Computed values

| formula | symmetry | case | theory | remark | result | measured |
|---|---|---|---|---|---|---|
| Hf8Ru3Pd | P4/mmm, no. 123 | - | r²SCAN | - | bulk elastic modulus 152 GPa | - |
| MoMnFeAl | F-43m, no. 216 | - | WC | - | volume per atom 12.2 A^3/atom | - |
| Ga4NP2As | Pmm2, no. 25 | on the lattice of Al4NP2As | PBEsol | - | calculated band gap 0.31 eV | - |
| LiYTi2O6 | R3, no. 146 | on the lattice of LiScTi2O6 | DD-RSH-CAM | - | calculated minimum direct band gap 6.019 eV | - |
| Zr2Cu2GeSiSb2 | P-4m2 | - | LDA | - | volume per atom 17.5 A^3/atom | - |
| Nb3CrC3 | R3m, no. 160 | +1.5% biaxial strain in the (0001) plane | r2SCAN-L | - | average DOS within approximately ±0.2 eV of the Fermi level 0.387 states/eV per atom | - |
| Na4Li4HfTiO8 | P-1, no. 2 | - | HSE06 | - | calculated minimum direct band gap 4.511 eV | - |
| CH3SiNO | Pnma, no. 62 | at 4 GPa | HSE06+D3(BJ) | - | softest optical mode frequency at q = 0 (negative if unstable) 75.11 1/cm | - |
| Cd3Hg3S2Se4 | P3m1, no. 156 | - | Stillinger-Weber (force field) | - | c44 23.96 GPa; ν_VRH 0.295; polycrystalline longitudinal sound velocity 3.682 km/s; polycrystalline transverse sound velocity 1.984 km/s; elastic Debye temperature θD 220.1 K | - |
| Rh2VAl | Fm-3m | - | LDA | - | volume per atom 13.1 A^3/atom | - |
| half-Heusler MnPtSn | F-43m | - | PBEsol | - | calculated band gap 0.00 eV | - |
| W2CoNiSi2 | R-3m, no. 166 | on the lattice of Ta2CoNiSi2 | HSE06 | - | calculated band gap 0.00 eV | - |
| Fe2Co2Pd5Au3 | Cm, no. 8 | - | HISS | - | total magnetic moment per atom 1.07 μB/atom | - |
| In2AlAs3 | Cm, no. 8 | - | SevenNet-0 (machine-learned potential) | - | G_Hill 21.20 GPa; Young's modulus (Voigt–Reuss–Hill average) 55.60 GPa; ν_VRH 0.311; empirically predicted hardness HV 3.201 GPa; polycrystalline longitudinal sound velocity 3.996 km/s; polycrystalline transverse sound velocity 2.092 km/s | - |
| KNiGaF6 | P312, no. 149 | spins up-up-down | LDA | - | calculated band gap 1.40 eV | - |
| In3Ga2BP6 | P3m1 | - | HSE06 | - | calculated band gap 0.63 eV | - |
| Cs2CrClBr5 | I4mm, no. 107 | - | r²SCAN | - | a-axis length 7.224 angstrom; length of lattice vector c 11.47 angstrom; calculated density 4.176 g cm⁻³; ⟨dNN⟩ 2.715 angstrom; minimum distance from Cr to its nearest neighbors 2.335 angstrom; maximum first-shell Cr–neighbour separation r_max 2.526 angstrom | - |
| Ti2VMoS8 | Pmm2 | - | HSE06 | doubtful: the run may have ended in a false, metastable or unconverged electronic or spin state | average DOS within approximately ±0.4 eV of the Fermi level 0.152 states/eV per atom | - |
| Mo3Te4 | R-3, no. 148 | +1.6% biaxial strain in the (11-20) plane | PBEsol | - | volume per atom 25.1 A^3/atom | unstrained Mo3Te4 (R-3): volume 24.94 Å³/atom (293 K, diffraction) |
| C6H8B2O4 | P-1, no. 2 | +2.4% biaxial strain in the (010) plane, other dimensions held | mTASK | - | CBM effective mass 2.22 m_e | - |
| ZnVPO6 | Cm, no. 8 | - | PBEsol | - | volume per atom 11.6 A^3/atom | - |
| Zr2HfS2Se4 | P3m1, no. 156 | -1.5% biaxial strain in the (0001) plane | PBEsol0 | - | calculated minimum direct band gap 2.275 eV; median photon energy hν for optical transitions 5.255 eV | - |
| Si7C | Pm, no. 6 | - | r²SCAN | - | minimum distance from C to its nearest neighbors 1.944 angstrom; maximum first-shell C–neighbour separation r_max 2.096 angstrom | - |
| Ta3Os | Pm-3n, no. 223 | - | r²SCAN | - | average DOS within approximately ±0.2 eV of the Fermi level 0.561 states/eV per atom; G_Hill 117.2 GPa; Young's modulus (Voigt–Reuss–Hill average) 306.4 GPa; c11 502.6 GPa; c12 144.6 GPa; c44 87.76 GPa | - |
| Ag3Co3Al | R3m, no. 160 | - | EAM (force field) | without LO-TO splitting | maximum zone-center phonon frequency (no LO-TO splitting) 298 1/cm | - |
| RuAlO4 | P2_1/c, no. 14 | - | MACE-MPA-0 (machine-learned potential) | without LO-TO splitting | maximum zone-center phonon frequency (no LO-TO splitting) 641 1/cm | - |
| Ca3Ga4Al2 | C2/m, no. 12 | - | PBEsol | - | volume per atom 21.5 A^3/atom | - |
| Mn3VRh4 | Im-3m, no. 229 | - | PBEsol | - | softest optical mode frequency at q = 0 (negative if unstable) 103.1 1/cm | - |
| YGeNO2 | Imma | - | PBEsol | - | directionally averaged hole effective mass (harmonic mean) 0.724 m_e | - |
| Rh (rhodium metal) | - | +2% uniaxial strain along [110], other dimensions held | MEAM (force field) | - | strain-induced change in total energy 8.056 meV/atom; axial stress under uniaxial loading (tensile positive) 9.110 GPa | - |
| BeCu2PbSe4 | I-42m, no. 121 | - | r²SCAN | - | average DOS within approximately ±0.2 eV of the Fermi level 0.361 states/eV per atom | - |
| MgRh2CoC | P4/mmm | - | r²SCAN | - | c13 116.0 GPa; c33 294.7 GPa; c44 83.76 GPa; maximum site-projected spin moment 1.169 μ_B; ν_VRH 0.281; polycrystalline longitudinal sound velocity 6.419 km/s | - |